Computed values

Task: estimate the DFT-LDA result for Ti3VO8 (space group P2/m).
Answer: average DOS within approximately ±0.4 eV of the Fermi level 0.260 states/eV per atom, spin polarisation near the Fermi level 80.57 % and largest single-site spin moment (m_max) 0.733 μ_B

Q: What does r2SCAN+rVV10 give for rhombohedral Ga6N5As (space group R32, No. 155)?
A: The hole effective mass (harmonic mean over directions) is 0.316 m_e.

Experimentally, unstrained Si (Fd-3m) has a volume of 20.02 Å³/atom (diffraction).
Task: estimate the spline MEAM (force field) result for R8 Si (space group R-3) (-1% biaxial strain in the (0001) plane) (remark: doubtful: this method may have relaxed the cell to another structure than the given one).
Answer: average volume per atom 16.8 Å³/atom

Q: What does PBE+D3(BJ) give for orthorhombic Ga2AlSb3 (space group Imm2, No. 44) (at 4.5 GPa)?
A: The average volume per atom is 27.2 Å³/atom.

Task: estimate the DFT (r2SCAN) result for trigonal Na2PO8Cl (space group P3, No. 143) (remark: doubtful: it includes the strain energy of another functional's geometry).
Answer: formation energy per atom -1.05 eV atom⁻¹

As measured, unstrained HfO2 (monoclinic, P21/c) has a band gap of 5.8 eV.
Task: estimate the GW (G0W0 from PBE) result for rutile HfO2 (-3% biaxial strain in the (001) plane).
Answer: calculated Eg 5.46 eV

Task: estimate the DFT (r2SCAN) result for Sc2Mg (space group P63/mmc).
Answer: formation energy per atom 0.02 eV atom⁻¹

Task: estimate the DFT (PBEsol) result for HfZrGe2S8 (space group P2).
Answer: calculated Eg 1.12 eV

Q: What does DFT (PBE) give for rhombohedral TaNbC2 (space group R-3m, No. 166) (+1% uniaxial strain along [11-20])?
A: The average DOS within approximately ±0.2 eV of the Fermi level is 0.340 states/eV per atom, the average vF is 7.527 10⁵ m/s, the energy difference ΔE with respect to the unstrained lattice is 1.826 meV per atom and the uniaxial normal stress (compression negative) is 5.050 GPa.

Q: What does HSE06@PBE give for orthorhombic HgMg2SeTe2 (space group Imm2, No. 44)?
A: The calculated Eg is 1.77 eV.

Experimentally, unstrained ZrTiO4 (alloy, Pbcn) has a band gap of 3.65 eV (diffuse reflectance at room temperature).
Q: What does hybrid DFT (HSE06) give for orthorhombic ZrTiO4 (space group Cmmm, No. 65) (+3.6% biaxial strain in the (001) plane)?
A: The calculated minimum direct energy gap is 3.841 eV.

Task: estimate the MACE-MPA-0 (machine-learned potential) result for hexagonal CuCd4As3 (space group P-6m2, No. 187) (remark: doubtful: it relaxed to a cell whose proportions differ from the given one's by over 8%).
Answer: lowest Γ-point phonon frequency excluding acoustic modes (imaginary reported as negative) -26.56 cm^-1